Simulation summary

Formula & Symmetry & Case & lab value & Functional & Remark & Result \\
\hline
Bi3 La3 Lu1 Sb3 Y2 & Cm, No. 8 & - & - & vdW-DF-cx & doubtful: it includes the strain energy of another functional's geometry & formation energy from the elements -1.10 eV atom⁻¹ \\
Ti & Ibam & - & Ti (P63/mmc): volume 17.66 Å³/atom (diffraction) & GFN1-xTB (tight binding) & - & V/N 18.8 Å3/atom \\
Al3 Cu1 Ga1 In1 O8 & R3m, No. 160 & -1.5% biaxial strain in the (0001) plane & - & PBEsol & - & lowest Γ-point phonon frequency excluding acoustic modes (imaginary reported as negative) 88.16 cm^-1 \\
vanadium molybdenum germanide (VMoGe$_4$) & C2/m, No. 12 & - & - & PET-OMAD-S (machine-learned potential) & - & formation energy from the elements -0.23 eV atom⁻¹ \\
Cs2TeCl4Br2 & I4/mmm & - & - & HSE06 & - & calculated min. direct gap 3.377 eV; m$_h$* (harmonic average over directions) 1.565 mₑ; modulus of rigidity (Hill average) 4.66 GPa; Young's modulus E in the Hill approximation 11.80 GPa; second-order elastic constant C$_{11}$ 15.42 GPa; second-order elastic constant C$_{12}$ 4.59 GPa \\
yttrium scandium selenide (YScSe$_2$) & R$\bar{3}$m, No. 166 & - & - & PBEsol & - & lowest Γ-point phonon frequency excluding acoustic modes (imaginary reported as negative) 84.17 cm^-1; phonon resistivity ρ$_{ph}$ perpendicular to c at T = 300 K 38.46 uOhm cm; e-ph resistivity at 300 K (I ∥ c) 36.61 uOhm cm; electron-phonon interaction constant lambda 0.828; conduction-electron mean free path at 300 K 2.943 nm \\
Ti-W-Ni compound Ti$_2$WNi & P4/mmm, No. 123 & - & - & r2SCAN & - & a-axis lattice constant 3.115 Å; c 6.059 Å; ρ$_{calc}$ 9.556 g/cm3; average nearest-neighbor distance ⟨d$_{NN}$⟩ 2.665 Å \\
Mg-Sc-Ir compound MgSc$_2$Ir & Fm$\bar{3}$m, No. 225 & - & - & AM05+SOC & - & V/N 18.1 Å3/atom \\
scandium aluminum nitride (Sc$_6$AlN$_7$) & Immm, No. 71 & +1.6% biaxial strain in the (001) plane, other dimensions held & - & HSE06 & doubtful: two programs disagree under PBEsol & strain energy 9.432 meV per atom \\
Li5Pt & P-62m & - & - & PBEsol & - & lowest Γ-point phonon frequency excluding acoustic modes (imaginary reported as negative) 131.7 cm^-1 \\
ordered In$_{0.25}$Ga$_{0.75}$P$_{0.5}$Sb$_{0.5}$ & P3m1, No. 156 & +1.5% biaxial strain in the (0001) plane & - & PET-OMat-S (machine-learned potential) & without LO-TO splitting & ω$_{max}$(Γ) 326 cm^-1 \\
titanium magnesium carbide (Ti$_3$MgC) & Pm$\bar{3}$m, No. 221 & - & - & PET-OMAD-S (machine-learned potential) & without LO-TO splitting & ω$_{max}$(Γ) 641 cm^-1 \\
silver lithium sulfide (Ag$_3$LiS$_2$) & R$\bar{3}$m, No. 166 & - & - & PBEsol & - & effective mass of electrons 0.39 mₑ \\
Ca-Mg-Sn compound CaMgSn & P4/nmm, No. 129 & - & CaMgSn (Pnma): volume 26.68 Å³/atom (diffraction) & PBEsol & - & V/N 26.8 Å3/atom \\
Hf-Ir-Co-Al compound HfIrCoAl & F$\bar{4}$3m, No. 216 & - & - & PBEsol & - & calculated electronic band gap 0.00 eV \\
lithium calcium antimonide (LiCaSb) & P4/nmm, No. 129 & - & - & PET-MAD-S 1.6 (machine-learned potential) & - & modulus of rigidity (Hill average) 26.43 GPa; Young's modulus E in the Hill approximation 64.21 GPa; second-order elastic constant C$_{11}$ 82.44 GPa; second-order elastic constant C$_{12}$ 14.64 GPa; second-order elastic constant C$_{13}$ 25.20 GPa; second-order elastic constant C$_{33}$ 48.56 GPa \\
manganese silver gold sulfide (MnAgAu$_2$S$_4$) & I$\bar{4}$2m, No. 121 & - & - & HSE06 & - & average DOS within approximately ±0.4 eV of the Fermi level 0.409 states/eV per atom; degree of spin polarisation around E$_F$ 52.53 %; highest Γ-point phonon frequency of the simulation cell 298.4 cm^-1; max. atomic spin moment m$_s$ 4.117 μB \\
Ba-Mg-In compound BaMgIn$_3$ & I$\bar{4}$m2, No. 119 & +1% biaxial strain in the (001) plane & - & PBEsol+D3(BJ) & - & V/N 27.4 Å3/atom \\
TiAl3-type VPt$_3$ & - & +1.5% uniaxial strain along [110] & unstrained VPt3 (I4/mmm): saturation moment per atom 0.025 μB (4.2 K, high-field magnetization to 150 kOe) & WC & - & magnetization M 0.13 μB/atom \\
Ni-Zn-Al compound Ni$_4$Zn$_3$Al & I4/mmm, No. 139 & at 7.5 GPa & - & SevenNet-0 (machine-learned potential) & - & V/N 11.6 Å3/atom \\
Al2 Ca1 S1 Se3 & Ccc2, No. 37 & - & - & PET-OMAD-S (machine-learned potential) & - & B$_0$ 37 GPa \\
lanthanum nickel tin germanide (LaNiSn$_2$Ge) & I4mm, No. 107 & - & - & MACE-MPA-0 (machine-learned potential) & - & B$_0$ 69 GPa \\
Be1 Hg2 Mg1 S6 Zn2 & Cm, No. 8 & - & - & r2SCAN & - & V/N 21.0 Å3/atom \\
Sc2HfN3 & Immm & - & - & MACE-MPA-0 (machine-learned potential) & - & B$_0$ 228 GPa \\